Simulation summary

Formula & Space group & Case & Functional & Remark & Highest zone-center phonon [cm⁻¹] & experimental value \\
\hline
Ge4WPbO8 & P2/m & - & PET-MAD-S 1.6 (machine-learned potential) & without LO-TO splitting & 792 & - \\
InGaSe2 & R3m & - & PBE+D3(BJ) & without LO-TO splitting & 264 & - \\
TiN & - & uniaxial [001] strain of -1.5% & DFT-PBE & without LO-TO splitting & 549 & - \\
ZrPCl & P3m1 & biaxial ε_∥ = +1.6%, (0001) plane & PBE+D3(BJ) & without LO-TO splitting & 345 & - \\
trigonal Te & P3_121 & - & MS2 & without LO-TO splitting & 134 & highest zone-centre phonon 140 cm⁻¹ (trigonal, 300 K, Raman scattering) \\
Zr2GeO6 & I4/mmm & - & SevenNet-l3i5 (machine-learned potential) & without LO-TO splitting & 660 & - \\
δ-AuSn & P63/mmc & - & DFT-r2SCAN & without LO-TO splitting & 157 & - \\
FeCoNi & P3m1 & - & PET-OMat-S (machine-learned potential) & without LO-TO splitting & 269 & - \\
cubic RbCdF3 & - & - & r2SCAN+D4 & without LO-TO splitting & 429 & - \\
RuB2 & Pmmn & +1.6% biaxial strain in the (001) plane & DFT-PBEsol & without LO-TO splitting & 778 & - \\
beta-InSe & P63/mmc & +1.5% biaxial strain in the (0001) plane & PBE+D3(BJ) & without LO-TO splitting & 218 & unstrained InSe (P63/mmc): highest zone-centre phonon 226.7 cm⁻¹ (single crystal, Raman) \\
RuNiCuAl & P4mm & - & SevenNet-0 (machine-learned potential) & doubtful: it relaxed to a cell whose proportions differ from the given one's by over 8%; without LO-TO splitting & 320 & - \\
Ti2CO & P-6m2 & - & SevenNet-0 (machine-learned potential) & without LO-TO splitting & 519 & - \\
Mg2Bi & Fm-3m & - & PW91 & without LO-TO splitting & 150 & - \\
Mn3Co2Ni7 & P2/m & - & MEAM (force field) & without LO-TO splitting & 307 & - \\
CrI3 & - & 2D slab & DFT-PBE & without LO-TO splitting & 245 & - \\
Ba2AlSbO6 & P4/mmm & - & SevenNet-l3i5 (machine-learned potential) & without LO-TO splitting & 628 & - \\
MgCdPI & P3m1 & biaxial ε_∥ = +1%, (0001) plane & DFT (LDA) & without LO-TO splitting & 398 & - \\
Ni6GaBi & Pmm2 & - & PET-OMat-S (machine-learned potential) & without LO-TO splitting & 255 & - \\
Cu2CN2 & I4/mmm & -2.25% biaxial strain in the (100) plane & MACE-MPA-0 (machine-learned potential) & without LO-TO splitting & 1933 & - \\
CuAg2Sn & Fm-3m & - & DFT-PBEsol & without LO-TO splitting & 148 & - \\
PdAu2CdZn4 & R-3m & - & PET-OMat-S (machine-learned potential) & without LO-TO splitting & 161 & - \\
rutile TiO2 & P42/mnm & +0.75% biaxial strain in the (001) plane & WC & without LO-TO splitting & 791 & unstrained TiO2 (rutile, P42/mnm): highest zone-centre phonon 826 cm⁻¹ (single crystal, B2g mode) \\
MoS2 & - & 2D slab, uniaxially strained in-plane by +1.6%, normal to a shortest lattice vector & DFT (LDA) & without LO-TO splitting & 474 & - \\